At the MACE-MPA-0 (machine-learned potential) level, ZrCr5Ga2 in P-4m2 shows an elastic tensor component C$_{44}$ of 86.41 GPa, a Poisson's ratio from the Hill-averaged bulk and shear moduli of 0.277, a longitudinal acoustic velocity (polycrystalline average) of 6.216 km/s, a transverse sound velocity v$_{t}$ of the polycrystalline aggregate of 3.454 km/s and an elastic Debye temperature θ$_{D}$ of 478.7 K.

According to MACE-MPA-0+D3(BJ) (machine-learned potential), HfSn$_{2}$S$_{6}$ in R-3 has an elastic tensor component C$_{44}$ of 13.61 GPa and a Poisson's ratio from the Hill-averaged bulk and shear moduli of 0.272.

According to PET-OMat-S (machine-learned potential), SrPbSe$_{2}$ in R-3m has an elastic tensor component C$_{44}$ of 35.68 GPa, a Poisson's ratio from the Hill-averaged bulk and shear moduli of 0.253, a longitudinal acoustic velocity (polycrystalline average) of 3.557 km/s, a transverse sound velocity v$_{t}$ of the polycrystalline aggregate of 2.046 km/s and an elastic Debye temperature θ$_{D}$ of 215.6 K.

According to PET-OMat-S (machine-learned potential), Sc$_{3}$RuAg$_{2}$ in P4/mmm has an elastic tensor component C$_{44}$ of 43.55 GPa, a Poisson's ratio from the Hill-averaged bulk and shear moduli of 0.316, a longitudinal acoustic velocity (polycrystalline average) of 4.674 km/s, a transverse sound velocity v$_{t}$ of the polycrystalline aggregate of 2.424 km/s and an elastic Debye temperature θ$_{D}$ of 302.6 K.

According to BLYP, Nb$_{2}$VMo in Fm-3m has an elastic tensor component C$_{44}$ of 18.12 GPa, a Poisson's ratio from the Hill-averaged bulk and shear moduli of 0.414, a longitudinal acoustic velocity (polycrystalline average) of 5.248 km/s, a transverse sound velocity v$_{t}$ of the polycrystalline aggregate of 2.008 km/s and an elastic Debye temperature θ$_{D}$ of 263.5 K.

According to DFT (PBEsol), chalcopyrite CuInSe$_{2}$ in I-42d has an elastic tensor component C$_{44}$ of 31.97 GPa, a Poisson's ratio from the Hill-averaged bulk and shear moduli of 0.340, a longitudinal acoustic velocity (polycrystalline average) of 4.008 km/s, a transverse sound velocity v$_{t}$ of the polycrystalline aggregate of 1.972 km/s and an elastic Debye temperature θ$_{D}$ of 228.1 K. As measured, it has a Poisson's ratio of 0.35 (polycrystal, 295 K, from pulse-echo speeds of sound), a longitudinal speed of sound of 3.77 km/s (diamond-like, literature experiment), a transverse speed of sound of 2.1 km/s (diamond-like, literature experiment) and a Debye temperature of 221.9 K (chalcopyrite).

At the PET-OMAD-S (machine-learned potential) level, RbSnSb in P3m1 shows an elastic tensor component C$_{44}$ of 16.15 GPa, a Poisson's ratio from the Hill-averaged bulk and shear moduli of 0.301, a longitudinal acoustic velocity (polycrystalline average) of 2.912 km/s, a transverse sound velocity v$_{t}$ of the polycrystalline aggregate of 1.553 km/s and an elastic Debye temperature θ$_{D}$ of 154.4 K.

At the PET-OMAD-S (machine-learned potential) level, Ba3Hf2SnO9 in P-3m1 shows an elastic tensor component C$_{44}$ of 101.2 GPa, a Poisson's ratio from the Hill-averaged bulk and shear moduli of 0.246, a longitudinal acoustic velocity (polycrystalline average) of 5.972 km/s, a transverse sound velocity v$_{t}$ of the polycrystalline aggregate of 3.466 km/s and an elastic Debye temperature θ$_{D}$ of 472.8 K.

According to PET-OMat-S (machine-learned potential), Rb$_{2}$AuBr in P4/mmm has an elastic tensor component C$_{44}$ of 5.90 GPa, a Poisson's ratio from the Hill-averaged bulk and shear moduli of 0.247, a longitudinal acoustic velocity (polycrystalline average) of 2.148 km/s, a transverse sound velocity v$_{t}$ of the polycrystalline aggregate of 1.245 km/s and an elastic Debye temperature θ$_{D}$ of 123.2 K.

According to DFT (PBEsol), In$_{6}$PBi$_{4}$Sb in P3m1 has an elastic tensor component C$_{44}$ of 13.62 GPa, a Poisson's ratio from the Hill-averaged bulk and shear moduli of 0.319, a longitudinal acoustic velocity (polycrystalline average) of 3.046 km/s, a transverse sound velocity v$_{t}$ of the polycrystalline aggregate of 1.571 km/s and an elastic Debye temperature θ$_{D}$ of 159.9 K.

According to GFN1-xTB (tight binding), RuCu$_{8}$ in I4/mmm has an elastic tensor component C$_{44}$ of 36.15 GPa, a Poisson's ratio from the Hill-averaged bulk and shear moduli of 0.378, a longitudinal acoustic velocity (polycrystalline average) of 3.625 km/s, a transverse sound velocity v$_{t}$ of the polycrystalline aggregate of 1.607 km/s and an elastic Debye temperature θ$_{D}$ of 224.1 K.

At the PET-OMAD-S (machine-learned potential) level, HfMoTiN$_{3}$ in P-3m1 shows an elastic tensor component C$_{44}$ of 165.6 GPa, a Poisson's ratio from the Hill-averaged bulk and shear moduli of 0.348, a longitudinal acoustic velocity (polycrystalline average) of 6.231 km/s, a transverse sound velocity v$_{t}$ of the polycrystalline aggregate of 3.011 km/s and an elastic Debye temperature θ$_{D}$ of 464.2 K.

According to PET-OMAD-S (machine-learned potential), LiNi$_{2}$P$_{2}$ in I4/mmm has an elastic tensor component C$_{44}$ of 42.87 GPa, a Poisson's ratio from the Hill-averaged bulk and shear moduli of 0.351, a longitudinal acoustic velocity (polycrystalline average) of 6.125 km/s, a transverse sound velocity v$_{t}$ of the polycrystalline aggregate of 2.934 km/s and an elastic Debye temperature θ$_{D}$ of 421.5 K.

At the DFT (PBEsol) level, Ba3HfTi2O9 in P-3m1 shows an elastic tensor component C$_{44}$ of 110.8 GPa, a Γ-point frequency of the computational cell's topmost phonon branch of 776.8 cm-1, a Poisson's ratio from the Hill-averaged bulk and shear moduli of 0.238, a longitudinal acoustic velocity (polycrystalline average) of 6.789 km/s, a transverse sound velocity v$_{t}$ of the polycrystalline aggregate of 3.979 km/s and an elastic Debye temperature θ$_{D}$ of 557.2 K.

According to PET-OMat-S+D3(BJ) (machine-learned potential), Al$_{4}$PAsSb$_{2}$ in R3m has an elastic tensor component C$_{44}$ of 28.78 GPa, a Poisson's ratio from the Hill-averaged bulk and shear moduli of 0.283, an empirical-model Hv of 4.836 GPa, a longitudinal acoustic velocity (polycrystalline average) of 5.293 km/s, a transverse sound velocity v$_{t}$ of the polycrystalline aggregate of 2.911 km/s and an elastic Debye temperature θ$_{D}$ of 329.9 K.

At the PET-MAD-S 1.6 (machine-learned potential) level, RbZnBiF6 in P312 shows an elastic tensor component C$_{44}$ of 12.58 GPa, a Poisson's ratio from the Hill-averaged bulk and shear moduli of 0.350, a longitudinal acoustic velocity (polycrystalline average) of 3.071 km/s, a transverse sound velocity v$_{t}$ of the polycrystalline aggregate of 1.474 km/s and an elastic Debye temperature θ$_{D}$ of 183.8 K.